DFT results

RbCu<sub>2</sub>P (space group Fd-3m) by HSEsol → volume 30.1 Å³ per atom
MgTiIrGa (space group F-43m) by DFT (r2SCAN) → volume 14.9 Å³ per atom
BaF2 (space group P6222) by DFT (PBE) → volume 17.6 Å³ per atom [experiment: BaF2 (Fm-3m): volume = 19.86 Å³/atom (diffraction)]
TaIr3 (space group P63/mmc) by DFT (PBE) → volume 15.1 Å³ per atom [experiment: TaIr3 (Pm-3m): volume = 14.67 Å³/atom (diffraction)]
Na<sub>3</sub>AlTi<sub>2</sub>O<sub>6</sub> (space group C2/m) by DFT (r2SCAN) → volume 10.3 Å³ per atom
YCo3Ga2 (space group P6/mmm) by DFT (r2SCAN) → volume 14.8 Å³ per atom [experiment: volume = 15.18 Å³/atom (diffraction)]
PNH4 (space group P41) by r2SCAN+D4 → volume 11.7 Å³ per atom
SrHCl (space group P4/nmm) by r2SCAN+rVV10 → volume 19.2 Å³ per atom [experiment: volume = 19.55 Å³/atom (diffraction)]